At the vdW-DF3-opt2 level, Rh2TiGe [Fm-3m, no. 225] shows a DOS within ~0.2 eV of EF of 1.350 states/eV per atom and a mean carrier speed at the Fermi energy of 1.704 10⁵ m/s. According to MACE-MPA-0 (machine-learned potential), Ta3VCo2 [Fmm2] (+1% uniaxial strain along [001]) has an E_strained − E_unstrained of 0.922 meV/atom and a tension-positive uniaxial stress of 1.950 GPa. At the LDA level, NiAgGe2 [P2_1/m, no. 11] shows a theoretical band-gap energy of 0.00 eV. At the PBEsol+DMFT level, Mn5Ni6Al [Immm] shows a highest long-lived on-site d-electron moment in the paramagnetic (PM) phase of 3.542 Bohr magnetons and a largest instantaneous d-shell magnetic moment of 3.694 Bohr magnetons. At the r²SCAN level, Ba3NaMg4 [P4/mmm, no. 123] (on the lattice of Ba3SrMg4) shows an avg. NN distance rNN of 3.645 Å and a ⟨dNN⟩ (Na site, 8-fold coordination) of 3.500 Å. At the GGA-PBEsol level, Pt3AgCd2 [P4/mmm, no. 123] shows a bulk modulus K of 177 GPa. At the DSH level, C6H8B2Te4 [P-1, no. 2] (at 2 GPa) shows a theoretical Eg (direct) of 2.360 eV. According to GGA-PBEsol, NiSeO3 [Pnma] (-3% biaxial strain in the (001) plane) (remark: not the ground state; doubtful) has a harmonic mean of the directional hole effective masses of 1.709 m0. According to r²SCAN, TiNbAl6 [Cmme, no. 67] has a power reflection coefficient at 589 nm of 51.80 %, a refractive index at a wavelength of 589 nm of 4.511, an absorption index k at 589 nm of 2.658, a refractive index at a wavelength of 193 nm of 1.232 and an absorption index k at 193 nm of 3.267. At the r²SCAN level, Mn2Au5 [C2/m, no. 12] (spins alternating (010) planes) shows a mean atomic volume of 17.0 Å³/atom. When Mn2Au5 (C2/m) is measured, the volume is 16.67 Å³/atom (diffraction). According to GGA-PBEsol, Mg3Y3ZnSi2 [P-62m] has a mean atomic volume of 21.0 Å³/atom. According to SevenNet-0 (machine-learned potential), NiCu6Zn [P4/mmm, no. 123] (+0.75% biaxial strain in the (001) plane) has a mean atomic volume of 12.0 Å³/atom. At the HSE06 level, SrSiO3 (strontium metasilicate) [Pm-3m, no. 221] (-1.5% biaxial strain in the (001) plane) shows a mass density of 5.665 g/cc, an avg. NN distance rNN of 1.959 Å, a shortest Si–neighbor distance in the first coordination shell of 1.799 Å, a first-shell Si bond distance (max.) of 1.853 Å and an out-of-plane strain normal to (001) of 1.479 %. As measured, unstrained SrSiO3 (monoclinic, C2/c) has a density of 3.65 g/cm³. According to r²SCAN, TaWIr6 [P-6m2, no. 187] has a formation energy per atom of -0.56 eV/atom. According to HSE06, CuAgBiF8 [Cm, no. 8] has a net spin moment of 0.09 Bohr magnetons per atom. At the PBE0 level, CdHg3PbSe5 [Imm2, no. 44] shows a theoretical band-gap energy of 1.12 eV. According to rev-vdW-DF2, Ba3SrGe2O6 [P-3m1, no. 164] (+2% biaxial strain in the (10-10) plane, other dimensions held) has a harmonic mean of the directional hole effective masses of 0.944 m0. At the PET-MAD-S 1.6+D3(BJ) (machine-learned potential) level, CO2 [P42/mnm] (at 2 GPa) (remark: without LO-TO splitting) shows a highest phonon wavenumber at q = 0 (without LO–TO splitting) of 2293 1/cm. In experiments on CO2 (alpha-CO2 (cubic), Pa-3), the highest zone-centre phonon is 2344 cm⁻¹ (film, 65 K, infrared transmission spectroscopy). According to r²SCAN, CsRbO2 [C2, no. 5] (C2 order with 62% unlike pairs) has a formation energy per atom of -1.16 eV/atom. At the rev-vdW-DF2 level, TiSn2PtTe8 [Cm, no. 8] shows a mean atomic volume of 28.8 Å³/atom. At the r²SCAN level, La2Bi [I4/mmm] (on the lattice of La2Sb) shows an avg. NN distance rNN of 3.321 Å and a ⟨dNN⟩ (Bi site, 9-fold coordination) of 3.400 Å. At the r2SCAN+D3(BJ) level, WHfS2Te2 [P-3m1, no. 164] (-1% biaxial strain in the (0001) plane) shows an out-of-plane strain normal to (0001) of 0.442 %. According to EAM (force field), PtAu4Ag4 [I4/mmm, no. 139] has an isotropic shear modulus μ (Hill approximation) of 35.78 GPa, an E_VRH of 99.42 GPa, an elastic modulus C11 of 218.2 GPa, an elastic modulus C12 of 103.2 GPa, an elastic modulus C13 of 134.8 GPa and an elastic modulus C33 of 170.0 GPa. According to TM, GePb5C5Sn [Pmm2, no. 25] (remark: doubtful) has a refractive index at a wavelength of 589 nm of 3.505. According to SCAN+rVV10, In3Ga2SbAs4 [Cm, no. 8] has a mean atomic volume of 26.8 Å³/atom. According to HSE06, AgLi2AsTe4 [I-42m, no. 121] has a theoretical band-gap energy of 0.89 eV. According to r2SCAN+D3(BJ), C2H12F6N6Ti [C2/m, no. 12] (at 4 GPa) (remark: doubtful: two programs disagree under rVV10) has a cell parameter a of 12.35 Å, a unit cell dimension b of 7.375 Å and a shortest F–neighbor distance in the first coordination shell of 1.742 Å. At the r²SCAN level, chalcopyrite copper aluminum ditelluride (-1.5% uniaxial strain along [001]) shows a harmonic mean of the directional hole effective masses of 0.313 m0, an E_strained − E_unstrained of 0.906 meV/atom and a tension-positive uniaxial stress of -0.695 GPa. At the PBEsol+DMFT level, ZrPdPtTl [F-43m, no. 216] shows a highest long-lived on-site d-electron moment in the paramagnetic (PM) phase of 0.018 Bohr magnetons, a largest instantaneous d-shell magnetic moment of 0.727 Bohr magnetons and a mass enhancement m*/m of 1.008. According to r²SCAN, FeCo5Ge3 [P6_3/mcm, no. 193] (remark: doubtful: it includes the strain energy of another functional's geometry) has a formation energy per atom of -0.01 eV/atom. At the r²SCAN level, RbMgCrCl6 [P312, no. 149] (spins alternating (0001) planes) shows a net spin moment of 0.00 Bohr magnetons per atom. At the GGA-PBEsol level, CeSF (cerium fluorosulfide) [P4/nmm, no. 129] shows a DOS within ~0.2 eV of EF of 2.317 states/eV per atom, a spin polarisation of the electronic states near the Fermi level of 95.61 % and a largest atomic spin magnetic moment of 0.867 Bohr magnetons.